Computed values

| Crystal | Space group | Case | Theory | Remark | Result | observed |
|---|---|---|---|---|---|---|
| Ti4CoHg | P4/mmm, no. 123 | - | GGA-PBEsol | - | formation energy per atom -0.2 eV/atom | - |
| La2Ni4InSi3 | P-4m2, no. 115 | uniaxial strain ε = -1.5% along [100] | r²SCAN | - | calculated band gap 0.0 eV | - |
| W4Cr9 | R-3m, no. 166 | ε_biax = -0.8% in the (0001) plane | rVV10 | - | DOS within ~0.4 eV of EF 1.119 states/eV per atom | - |
| Ni12InSi3 | P4/mmm, no. 123 | - | HSE06 | - | formation energy per atom -0.3 eV/atom | - |
| IrNi6Au | P4/mmm, no. 123 | - | SOGGA | doubtful: it includes the strain energy of another functional's geometry | formation energy per atom 0.0 eV/atom | - |
| AlB2-type CrB2 | - | - | SevenNet-0 (machine-learned potential) | - | bulk modulus K 294 GPa | bulk modulus 228 GPa |
| Hf2MnPt9 | P4/mmm, no. 123 | spin-restricted | r²SCAN | doubtful: it includes the strain energy of another functional's geometry | energy referenced to the solution from a ferromagnetic initial guess 3324 meV per Mn atom | - |
| Fr3KBr4 | Cmmm, no. 65 | uniaxial strain ∥ [010]: +3%, transverse dimensions constant | DD-r²SCANH | - | calculated lowest direct bandgap 6.711 eV | - |
| Sn2Re2Se5Te3 | P3m1 | at 6 GPa | HSE06 | - | calculated band gap 0.0 eV | - |
| TlZn2I5 | C2, no. 5 | - | SevenNet-l3i5 (machine-learned potential) | without LO-TO splitting | top zone-centre optical mode 187 cm-1 | - |
| Ca3HfTiO7 | I4mm, no. 107 | - | HSE06 | doubtful: it includes the strain energy of another functional's geometry | formation energy per atom -3.3 eV/atom | - |
| Ba2AlO3Br | P4/nmm, no. 129 | - | GGA-PBEsol | - | cell volume per atom 18 Å³/atom | - |
| CuClI | P-1 | P-1 order with 62% unlike pairs | r²SCAN | doubtful: it includes the strain energy of another functional's geometry | formation energy per atom -0.5 eV/atom | - |
| CoPt2Pd | P4/mmm, no. 123 | - | TASK | - | net magnetic moment μ 0.8 Bohr magnetons per atom | - |
| CuCN | P6mm | - | GGA-PBEsol | - | harmonic mean of the directional hole effective masses 2.094 mₑ | - |
| L10 AuCu | P4/mmm, no. 123 | uniaxial strain ε = -0.8% along [110] | HSEsol | - | DOS within ~0.2 eV of EF 0.232 states/eV per atom | - |
| SbTeSe3 | P21/m, no. 11 | at a pressure of 6 GPa | r²SCAN+D4 | - | DOS within ~0.2 eV of EF 0.149 states/eV per atom | - |
| Cd5S2SeTe2 | I4mm | - | PET-MAD-S 1.6 (machine-learned potential) | without LO-TO splitting | top zone-centre optical mode 267 cm-1 | - |
| SrCaCo4Al4N8 | P1 | - | SevenNet-0 (machine-learned potential) | - | formation energy per atom -0.6 eV/atom | - |
| TiSiO4 | Cmmm, no. 65 | - | LDA | - | S-wave velocity of the polycrystalline material 5.960 km/s; Debye temperature from elastic constants 950.9 K | - |
| LaMnIn5 | P4/mmm, no. 123 | - | PBEsol+DMFT | - | calculated band gap 0.0 eV | - |
| Al4CO4 | Cmc21 | +1.5% uniaxial strain along [001] | MACE-MPA-0 (machine-learned potential) | - | cell volume per atom 13 Å³/atom | unstrained Al4CO4 (Cmc21): volume 12.46 Å³/atom (diffraction) |
| Sc4ZrN | C2/c, no. 15 | - | GGA-PBEsol | - | calculated band gap 0.0 eV | - |
| Ca4Ni4Si3Ge | R3, no. 146 | - | GGA-PBEsol | - | DOS within ~0.4 eV of EF 0.389 states/eV per atom | - |
| Ta3WB4 | Pm, no. 6 | - | GGA-PBEsol | - | DOS within ~0.4 eV of EF 0.275 states/eV per atom; relative energy E_rel (reference: Cm ordering) -0.209 meV atom⁻¹ | - |
| InGaAl4As4P2 | Cm, no. 8 | - | B3PW91 | - | calculated lowest direct bandgap 2.404 eV; median optical transition energy 5.609 eV | - |
| HfCr3Al2C2 | P3m1, no. 156 | - | r²SCAN | - | volumetric mass density 7.014 g/cc; average nearest-neighbour interatomic distance 2.173 Å; unit cell dimension a 2.940 Å; lattice constant c 13.05 Å; average nearest-neighbor distance at the 3-coordinate Hf site 2.221 Å | - |
| TiIrCuAl5 | P3m1, no. 156 | ε_biax = +1% in the (0001) plane | GGA-PBEsol | - | cell volume per atom 15 Å³/atom | - |
| LaAu6Si2 | P4/mmm, no. 123 | ε_biax = -0.8% in the (001) plane | r²SCAN+rVV10 | - | DOS within ~0.2 eV of EF 0.352 states/eV per atom; E(ε) − E(0) 0.162 meV atom⁻¹; average in-plane stress (tensile positive) -0.190 GPa | - |
| La2Ni3MnPb4 | P-4m2, no. 115 | - | AM05 | not the ground state | DOS within ~0.2 eV of EF 0.720 states/eV per atom; largest on-site spin moment 3.662 μB | - |
| Ni2AlB2 | Cmmm, no. 65 | - | RPA@PBEsol | doubtful: it includes the strain energy of another functional's geometry | formation energy per atom -0.2 eV/atom | - |
| Mg3CdHgSeTe4 | Cm, no. 8 | - | HSE06 | - | calculated lowest direct bandgap 1.930 eV | - |